Computed values

At the r²SCAN+D3(BJ) level, NbWS2Se2 (Pm) shows a density of 6.909 g/cm³, a mean distance to the nearest neighbour of 2.459 Å, a lattice constant a of 5.749 Å, a lattice constant b of 3.320 Å, a lattice constant c of 6.522 Å and a β of the conventional cell of 105.6 °.

At the DFT-PBE level, Cd2ZnHgSe2Te2 (Pc) (2 + 2 superlattice) shows a density of 5.981 g/cm³, a mean distance to the nearest neighbour of 2.641 Å, a lattice constant a of 7.702 Å, a lattice constant b of 8.944 Å, a lattice constant c of 7.726 Å and a β of the conventional cell of 109.4 °.

According to DFT-PBEsol, Mn2FePdNi4 (P-4m2) (superlattice with a 1 + 1 repeat) has a density of 9.036 g/cm³, a mean distance to the nearest neighbour of 2.510 Å, a lattice constant a of 3.569 Å, a lattice constant c of 7.313 Å, a mean distance from Fe to its 12 nearest neighbours of 2.527 Å and a mean distance from Pd to its 12 nearest neighbours of 2.562 Å.

According to DFT-PBE, Ru2Ni2GeSi3 (Pm) has a density of 7.437 g/cm³, a mean distance to the nearest neighbour of 2.367 Å, a lattice constant a of 5.637 Å, a lattice constant b of 3.070 Å, a lattice constant c of 6.146 Å and a β of the conventional cell of 90.25 °.

At the DFT-PBE level, SiGe (Pmma) (4 + 4 superlattice) shows a density of 3.806 g/cm³, a mean distance to the nearest neighbour of 2.416 Å, a lattice constant a of 3.963 Å, a lattice constant b of 3.960 Å, a lattice constant c of 11.20 Å and a mean distance from Si to its 4 nearest neighbours of 2.399 Å.

According to DFT-PBEsol, MnFeCo2Pd2Ni2 (Pmmm) (superlattice with a 1 + 1 repeat) has a density of 9.758 g/cm³, a mean distance to the nearest neighbour of 2.538 Å, a lattice constant a of 3.579 Å, a lattice constant b of 3.601 Å, a lattice constant c of 7.380 Å and a mean distance from Fe to its 12 nearest neighbours of 2.550 Å.

At the DFT-PBE level, Hg4Se2TeS (P3m1) (2 + 2 superlattice) shows a density of 7.418 g/cm³, a mean distance to the nearest neighbour of 2.694 Å, a lattice constant a of 4.454 Å, a lattice constant c of 29.19 Å, a mean distance from Te to its 4 nearest neighbours of 2.833 Å and a mean distance from S to its 4 nearest neighbours of 2.657 Å.

According to DFT (LDA), K2BrI (C2/m) has a density of 3.321 g/cm³, a mean distance to the nearest neighbour of 3.246 Å, a lattice constant a of 15.41 Å, a lattice constant b of 4.652 Å, a lattice constant c of 8.081 Å and a β of the conventional cell of 100.1 °.

According to DFT (r2SCAN), CuAgIn5Sn (P4mm) (superlattice with a 2 + 2 repeat) has a density of 7.897 g/cm³, a mean distance to the nearest neighbour of 2.992 Å, a lattice constant a of 3.182 Å, a lattice constant c of 35.89 Å, a mean distance from Cu to its 12 nearest neighbours of 2.950 Å and a mean distance from Ag to its 12 nearest neighbours of 3.080 Å.

At the DFT (r2SCAN) level, Al6SnAu (P4/mmm) (superlattice with a 1 + 1 repeat) shows a density of 5.714 g/cm³, a mean distance to the nearest neighbour of 2.832 Å, a lattice constant a of 4.125 Å, a lattice constant c of 8.156 Å, a mean distance from Sn to its 12 nearest neighbours of 2.972 Å and a mean distance from Au to its 12 nearest neighbours of 2.842 Å.

According to DFT-PBE, AlInGaSb3 (P-4m2) (1 + 1 superlattice) has a density of 4.961 g/cm³, a mean distance to the nearest neighbour of 2.733 Å, a lattice constant a of 4.498 Å, a lattice constant c of 19.09 Å, a mean distance from In to its 4 nearest neighbours of 2.840 Å and a mean distance from Al to its 4 nearest neighbours of 2.713 Å.

According to DFT (r2SCAN), HfSn3Se4S4 (R3m) (superlattice with a 1 + 1 repeat) has a density of 5.346 g/cm³, a mean distance to the nearest neighbour of 2.610 Å, a lattice constant a of 7.574 Å, a lattice constant c of 18.36 Å, a mean distance from S to its 3 nearest neighbours of 2.593 Å and a mean distance from Se to its 3 nearest neighbours of 2.700 Å.

At the DFT-PBE level, Sc4AlInN6 (Pmmn) (2 + 2 superlattice) shows a density of 4.944 g/cm³, a mean distance to the nearest neighbour of 2.178 Å, a lattice constant a of 4.531 Å, a lattice constant b of 9.438 Å, a lattice constant c of 6.371 Å and a mean distance from In to its 6 nearest neighbours of 2.290 Å.

According to DFT-PBEsol, BAlSbAs (Pm) (superlattice with a 3 + 3 repeat) has a density of 4.749 g/cm³, a mean distance to the nearest neighbour of 2.257 Å, a lattice constant a of 6.504 Å, a lattice constant b of 11.50 Å, a lattice constant c of 6.576 Å and a β of the conventional cell of 90.03 °.

At the DFT-PBEsol level, In2AlGaAs4 (Pm) (superlattice with a 3 + 3 repeat) shows a density of 5.141 g/cm³, a mean distance to the nearest neighbour of 2.495 Å, a lattice constant a of 7.164 Å, a lattice constant b of 4.142 Å, a lattice constant c of 20.44 Å and a β of the conventional cell of 90.00 °.

According to DFT-PBEsol, BaAgBi (P6_3/mmc) has a density of 7.864 g/cm³, a mean distance to the nearest neighbour of 3.110 Å, a lattice constant a of 4.921 Å, a lattice constant c of 9.147 Å and a mean distance from Bi to its 3 nearest neighbours of 2.841 Å. Measurements on it find a = 4.953, c = 9.146 Å (diffraction).

At the DFT-PBEsol level, InGaAl2N4 (Pm) (2 + 2 superlattice) shows a density of 5.168 g/cm³, a mean distance to the nearest neighbour of 1.926 Å, a lattice constant a of 5.593 Å, a lattice constant b of 3.223 Å, a lattice constant c of 10.50 Å and a β of the conventional cell of 90.11 °.

According to DFT-PBE, Na2BiSbS3Te (Cm) (3 + 3 superlattice) has a density of 4.750 g/cm³, a mean distance to the nearest neighbour of 2.804 Å, a lattice constant a of 14.24 Å, a lattice constant b of 4.136 Å, a lattice constant c of 21.65 Å and a β of the conventional cell of 98.98 °.

According to DFT-PBE, In2Al2P2BiSb (Pm) (3 + 3 superlattice) has a density of 4.909 g/cm³, a mean distance to the nearest neighbour of 2.600 Å, a lattice constant a of 7.220 Å, a lattice constant b of 12.84 Å, a lattice constant c of 7.402 Å and a β of the conventional cell of 90.04 °.

According to PBE+D3(BJ), NbMoSe4 (P-6m2) has a density of 6.853 g/cm³, a mean distance to the nearest neighbour of 2.561 Å, a lattice constant a of 3.349 Å, a lattice constant c of 12.59 Å and a mean distance from Se to its 3 nearest neighbours of 2.561 Å.

According to DFT (r2SCAN), Li2AgSb (F-43m) has a density of 5.622 g/cm³, a mean distance to the nearest neighbour of 2.859 Å, a lattice constant a of 6.602 Å and a mean distance from Sb to its 8 nearest neighbours of 2.859 Å. Experimentally, it has a = 6.583 Å (diffraction).

At the DFT-PBEsol level, KLiTa2O6 (R3) shows a density of 6.806 g/cm³, a mean distance to the nearest neighbour of 2.011 Å, a lattice constant a of 5.538 Å, a lattice constant c of 13.88 Å and a mean distance from Ta to its 3 nearest neighbours of 1.919 Å.

According to DFT (LDA), K2PtSe2 (Immm) has a density of 5.678 g/cm³, a mean distance to the nearest neighbour of 2.785 Å, a lattice constant a of 3.726 Å, a lattice constant b of 7.137 Å, a lattice constant c of 9.485 Å and a mean distance from Se to its 2 nearest neighbours of 2.463 Å.

At the DFT-PBE level, Al2SbAs (Pmm2) (superlattice with a 3 + 3 repeat) shows a density of 3.892 g/cm³, a mean distance to the nearest neighbour of 2.549 Å, a lattice constant a of 4.232 Å, a lattice constant b of 12.75 Å, a lattice constant c of 5.948 Å and a mean distance from Sb to its 4 nearest neighbours of 2.664 Å.

According to DFT (r2SCAN), Zn4TeSeS2 (Cm) (superlattice with a 1 + 1 repeat) has a density of 4.915 g/cm³, a mean distance to the nearest neighbour of 2.394 Å, a lattice constant a of 14.78 Å, a lattice constant b of 3.993 Å, a lattice constant c of 6.885 Å and a β of the conventional cell of 117.7 °.

According to DFT-PBE, Nb2TiMoN4 (P-3m1) (superlattice with a 1 + 1 repeat) has a density of 7.669 g/cm³, a mean distance to the nearest neighbour of 2.184 Å, a lattice constant a of 2.913 Å, a lattice constant c of 11.36 Å, a mean distance from Mo to its 6 nearest neighbours of 2.190 Å and a mean distance from Ti to its 6 nearest neighbours of 2.151 Å.

At the DFT-PBE level, InAl2PAs2 (Imm2) shows a density of 3.970 g/cm³, a mean distance to the nearest neighbour of 2.446 Å, a lattice constant a of 4.106 Å, a lattice constant b of 12.27 Å, a lattice constant c of 5.807 Å and a mean distance from In to its 4 nearest neighbours of 2.620 Å.

At the DFT-PBEsol level, Cd3ZnTe2Se2 (Pm) shows a density of 5.773 g/cm³, a mean distance to the nearest neighbour of 2.586 Å, a lattice constant a of 7.121 Å, a lattice constant b of 4.351 Å, a lattice constant c of 7.574 Å and a β of the conventional cell of 90.07 °.

According to DFT-PBEsol, Pt3PdSi2Ge2 (Pm) (1 + 1 superlattice) has a density of 11.99 g/cm³, a mean distance to the nearest neighbour of 2.447 Å, a lattice constant a of 5.638 Å, a lattice constant b of 3.627 Å, a lattice constant c of 6.045 Å and a β of the conventional cell of 90.16 °.

At the DFT-PBE level, ZrTaSi2 (Pmn2_1) shows a density of 8.264 g/cm³, a mean distance to the nearest neighbour of 2.553 Å, a lattice constant a of 3.789 Å, a lattice constant b of 6.750 Å, a lattice constant c of 5.160 Å and a mean distance from Ta to its 7 nearest neighbours of 2.682 Å.

At the rev-vdW-DF2 level, MoWTe2Se2 (P3m1) (2 + 2 superlattice) shows a density of 8.357 g/cm³, a mean distance to the nearest neighbour of 2.615 Å, a lattice constant a of 3.424 Å, a lattice constant c of 27.12 Å, a mean distance from W to its 6 nearest neighbours of 2.647 Å and a mean distance from Mo to its 6 nearest neighbours of 2.641 Å.

At the DFT (LDA) level, SiGeO4 (Pmma) (superlattice with a 2 + 2 repeat) shows a density of 2.459 g/cm³, a mean distance to the nearest neighbour of 1.634 Å, a lattice constant a of 5.371 Å, a lattice constant b of 5.395 Å, a lattice constant c of 7.677 Å and a mean distance from Si to its 4 nearest neighbours of 1.604 Å.